Compound & Symmetry & System & Method & Remark & Result & lab value \\
\hline
Mg4Pd5Au & P4/mmm, #123 & - & DFT (r2SCAN) & - & DOS within ~0.2 eV of E_F 0.274 states/eV per atom & - \\
Sc5Bi4Te & I4/m, #87 & neutral v_{Bi}, 30-atom cell, chemical potentials of the pure elements & hybrid DFT (HSE06) & doubtful: it includes the strain energy of another functional's geometry & E_form 3.34 eV & - \\
LaIrSbO & P4/nmm, #129 & (100) surface plane, film 12.6 angstroms in thickness & DFT (LDA) & - & work function Φ 3.74 eV & - \\
In3Se4 & P-43m & P substituting for Se, 1 in 16 & hybrid DFT (HSE06) & - & energy of substitution 0.14 eV & - \\
Ca4Ga2Al & R-3m & - & DFT (r2SCAN) & - & DOS within ~0.4 eV of E_F 0.555 states/eV per atom & - \\
silicon disulfide & P2_1/c, #14 & Bi_{S} (site 2 of 2), 1-in-24 replacement & DFT (LDA) & - & calculated gap between the highest occupied and lowest unoccupied levels 0.294 eV & - \\
Hf2S3Se & - & 2D form & DFT-PBEsol & - & IP 5.92 eV & - \\
CsGaH4 & Pnma, #62 & (100) surface plane, film 4.9 angstroms in thickness & PET-OMat-S (machine-learned potential) & doubtful: the cells may differ in a second way, such as a distortion that only some of them made, so their differences needn't come from the stated change & surface formation energy 0.08 J/m² & - \\
ZrV2Te6 & C2/m, #12 & 2D form, 1 layer thick & HSE06+D3(BJ) & - & calculated band gap 0.00 eV & - \\
AsTeS2 & P1 & Ge substituting for As (site 1 of 2), 1 in 8 & hybrid DFT (HSE06) & - & calculated largest eigenvalue gap in the neighborhood of the Fermi level 0.731 eV; calculated gap between the highest occupied and lowest unoccupied levels 0.000 eV & - \\
SrCa2Au & Pnma, #62 & (010) surface plane, film 14.9 angstroms in thickness & DFT-PBEsol & - & DOS within ~0.2 eV of E_F 0.919 states/eV per atom & - \\
Y2LuScS6 & C2/m, #12 & - & DFT (r2SCAN) & - & strong-absorption onset (α = 10 μm⁻¹) 2.961 eV; R at 589 nm 25.84 %; RI at 589 nm 3.059; k (589 nm) 0.154; RI at 193 nm 2.071; k (193 nm) 1.954 & - \\
Zr2CoS4 & Cm, #8 & (010) surface plane, film 7.2 angstroms in thickness & DFT-PBEsol & - & total magnetic moment per atom 0.14 μ_B/atom & - \\
Fe2AgS3 & Cmce, #64 & Zn_{Ag}, 1-in-4 replacement & DFT (r2SCAN) & - & DOS within ~0.4 eV of E_F 0.697 states/eV per atom & - \\
SrLaZn2Si2 & P-3m1, #164 & (11-20) surface plane, film 4.2 angstroms in thickness & hybrid DFT (HSE06) & - & DOS within ~0.2 eV of E_F 0.879 states/eV per atom & - \\
indium disilicate & Fd-3m, #227 & Au_{Si}, 1-in-8 replacement & DFT (r2SCAN) & - & unit-cell parameter a 9.559 angstrom; mean distance between the dopant and its 6 nearest neighbours 2.071 angstrom; atomic volume change ΔΩ/Ω_0 3.638 % & - \\
CuAgB2S4 & I-4 & - & MACE-MPA-0 (machine-learned potential) & - & incompressibility 99 GPa & - \\
K2SCl4Br2 & I4/m & (101) surface, 22.7 Å film & hybrid DFT (HSE06) & - & average nearest-neighbour interatomic distance 2.550 angstrom; film thickness (nucleus to nucleus) 20.37 angstrom; minimum nearest-neighbour distance 2.238 angstrom & - \\
Sr5In3 & Fmmm, #69 & - & r²SCAN+SOC & - & DOS within ~0.4 eV of E_F 0.962 states/eV per atom & - \\
Ni2GaP & P2_1/c, #14 & (001) surface plane, film 7.8 angstroms in thickness & BEEF-vdW & doubtful: it includes the strain energy of another functional's geometry & surface formation energy 1.62 J/m² & - \\
Sc4Pd2Al & R-3m, #166 & - & DFT-PBEsol & - & DOS within ~0.4 eV of E_F 0.940 states/eV per atom & - \\
wurtzite cadmium telluride & P6_3mc, #186 & Fe_{Cd}, 1-in-18 replacement & DFT (r2SCAN) & - & net spin magnetisation per cell 4 Bohr magnetons; largest single-site spin moment (m_max) 3.466 Bohr magnetons & - \\
CaMg2CdTe2Se2 & I4/mmm, #139 & - & DFT (r2SCAN) & - & ΔH_f -1.20 eV/atom & - \\
AgCu2BiF8 & I-4, #82 & neutral Ag_{Cu} (site 2 of 2), supercell size: 24 atoms & DFT (r2SCAN) & - & average displacement of first-nearest-neighbor atoms away from the defect site 0.195 angstrom; largest displacement of a host atom 0.358 angstrom & - \\
SnGe4 & Cm, #8 & neutral v_{Ge} (site 3 of 8), Ge-rich case, periodic cell with 30 atoms & r²SCAN+rVV10 & doubtful: it includes the strain energy of another functional's geometry & E_form 2.12 eV & - \\
Ag4Au4Sn & Imm2 & - & vdW-DF2 & - & ΔH_f -0.02 eV/atom & - \\
Ti4As3 & I-43d, #220 & - & rSCAN & - & DOS within ~0.4 eV of E_F 0.770 states/eV per atom & - \\
LiSrAs & Pnma, #62 & - & DFT (r2SCAN) & - & incompressibility 42 GPa & - \\
Tl2HgSiTe4 & I-42m, #121 & - & hybrid DFT (HSE06) & - & calculated largest eigenvalue gap in the neighborhood of the Fermi level 1.055 eV; calculated gap between the highest occupied and lowest unoccupied levels 1.055 eV & - \\
GdFe2B2 & I4/mmm & (100) surface, 5.4 Å film & DFT (r2SCAN) & - & work function Φ 3.96 eV & - \\
KB3S5 & P1, #1 & - & DFT (r2SCAN) & - & unit-cell parameter a 5.478 angstrom; cell length b 6.068 angstrom; length of lattice vector c 6.216 angstrom & - \\
orthorhombic yttrium nickelate perovskite & - & - & r²SCAN+rVV10 & - & DOS within ~0.4 eV of E_F 0.127 states/eV per atom; spin polarisation in the vicinity of the Fermi level 98.79 %; largest single-site spin moment (m_max) 0.966 Bohr magnetons & YNiO3 (monoclinic distorted perovskite, insulating state, P21/c): ordered moment = 0.7 μB (powder, for Ni) \\